[GW (G0W0@PBE)] ordered Hf0.5Zr0.5O2 in Cmmm, no. 65: calculated bandgap energy = 5.32 eV
[PBEsol] VW in I41/amd, no. 141, (001)-plane biaxial strain: -3%: density of states within about 0.2 eV of the Fermi energy = 0.809 states/eV per atom, E_strain = 33.35 meV/atom, average in-plane stress (tensile positive) = -13.47 GPa
[PBE] Fe3PtB2 in Fmm2, no. 42, using the Fe3NiB2 cell parameters: total magnetic moment per atom = 0.99 Bohr magnetons per atom
[PBE0] Hf3SnO8 in Amm2, on the lattice of Hf3TiO8: calculated bandgap energy = 5.61 eV
[PET-OMAD-S+D3(BJ) (machine-learned potential)] ordered AlP0.5Sb0.5 in P3m1, no. 156 (remark: without LO-TO splitting): ω_max(Γ) = 415 1/cm
[PW91] VSnS4 in Cmmm, no. 65: density of states within about 0.2 eV of the Fermi energy = 0.422 states/eV per atom, spin polarisation near the Fermi level = 66.08 %, maximum spin magnetic moment on a single atom = 1.403 μB
[PBE] NiCu in Cmmm, no. 65: average electron speed at the Fermi level = 3.347 10⁵ m/s
[MS2] ordered Si0.5Ge0.5 in Pmna, no. 53, [100], [010] shear strain component = +4.5% (remark: without LO-TO splitting): ω_max(Γ) = 513 1/cm [experiment: Si0.5Ge0.5 (diamond-type random alloy, Fd-3m): highest zone-centre phonon = 490 cm⁻¹ (film, 300 K, Raman scattering)]
[PBE] Mg3Zn5O8 in Pm: theoretical density = 4.258 g/cc, average nearest-neighbor distance ⟨dNN⟩ = 1.969 Å, cell length a = 5.582 Å, b-axis lattice constant = 6.580 Å, unit-cell parameter c = 5.605 Å, conventional unit-cell parameter β = 90.09 °
[rev-vdW-DF2] ordered Ge1.5Si1.5N4 in Pm, no. 6, +0.5% strain applied along the [001] axis: directionally averaged hole effective mass (harmonic mean) = 1.250 m0
[PBEsol] Cu4GaVO8 in I-4m2, no. 119: density of states within about 0.4 eV of the Fermi energy = 0.368 states/eV per atom, spin polarisation near the Fermi level = -16.07 %, maximum spin magnetic moment on a single atom = 0.425 μB
[PBEsol] PdSe in P42/m, no. 84, +2% strain applied along the [100] axis: density of states within about 0.4 eV of the Fermi energy = 0.223 states/eV per atom, E_strain = 1.609 meV/atom, uniaxial tensile stress (negative in compression) = 1.363 GPa
[PBE] Ga3PAs2 in P3m1, no. 156, ordered P3m1 structure with 17% unlike-atom pairs: heat of formation = -0.35 eV per atom
[MACE-MPA-0 (machine-learned potential)] KLaZr2O6 in Amm2, no. 38: atomic volume = 14.7 Å3/atom
[r²SCAN] RhF3 in R-3c (remark: doubtful): me* = 3.61 m0
[WC] NaLuO2 in I41/amd, no. 141: calculated bandgap energy = 3.73 eV
[r²SCAN] Sc2InN3 in I4/mmm, no. 139, +1.5% strain applied along the [110] axis: E_strain = 2.189 meV/atom, uniaxial tensile stress (negative in compression) = 4.062 GPa
[PBEsol] CdI2, two-dimensional crystal, strained +1.6% along both in-plane axes: valence band maximum below the vacuum level = 6.41 eV
[PBEsol] NaCaBr3 in Pm-3m, no. 221: atomic volume = 34.7 Å3/atom
[PBE] SrSnO3 in Pm-3m, no. 221, P = 20 GPa: atomic volume = 12.5 Å3/atom [experiment: SrSnO3 (Pnma) at ambient pressure: volume = 13.07 Å³/atom (diffraction)]
[PBE+D3(BJ)] Cd4Hg2SSe5 in P3m1, no. 156, (11-20)-plane biaxial strain: +1.6%: E_strain = 2.527 meV/atom, average in-plane stress (tensile positive) = 1.016 GPa
[r²SCAN] Ta4OsFe2Ir in R-3m, no. 166: atomic volume = 15.4 Å3/atom
[PBEsol] zinc-blende CdS: ne − no = 0.000 [experiment: CdS (hexagonal, P63mc): size of the birefringence = 0.023 (at 589 nm)]
[MS2] As, two-dimensional crystal, strained +1% along both in-plane axes (remark: doubtful: it relaxed to a cell whose proportions differ from the given one's by over 8%): E_vac − E_CBM = 3.68 eV
[r²SCAN] α-Ga2O3 in R-3c, no. 167: calculated smallest direct gap = 3.716 eV [experiment: smallest direct gap = 5.3 eV (α (corundum))]
[PBEsol] CdNi2Si in P63/mmc: atomic volume = 13.6 Å3/atom
[PBE+rVV10L] CdGe2CuO4 in Pmm2, at 6 GPa: density of states within about 0.2 eV of the Fermi energy = 0.406 states/eV per atom
[PET-MAD-S 1.6+D3(BJ) (machine-learned potential)] beta-Ge3N4 in P63/m, no. 176, +0.5% strain applied along the [1-100] axis: atomic volume = 12.2 Å3/atom
[LDA (VWN)] hcp Ag in P63/mmc, no. 194, initial structure: hcp (remark: doubtful): average electron speed at the Fermi level = 12.68 10⁵ m/s
[r2SCAN+D3(BJ)] MgSnO2 in Imma: cell length a = 5.461 Å, b-axis lattice constant = 5.524 Å, unit-cell parameter c = 8.635 Å, theoretical density = 4.462 g/cc, average nearest-neighbor distance ⟨dNN⟩ = 2.040 Å
[PBE] ordered Hf0.25Zr0.75O2 in I-42m, no. 121, uniaxially strained by +1.5% along [001], zero transverse strain (remark: doubtful): directionally averaged hole effective mass (harmonic mean) = 1.323 m0
[PBE] GeCSi2O8 in P3, at 10 GPa: directionally averaged hole effective mass (harmonic mean) = 1.817 m0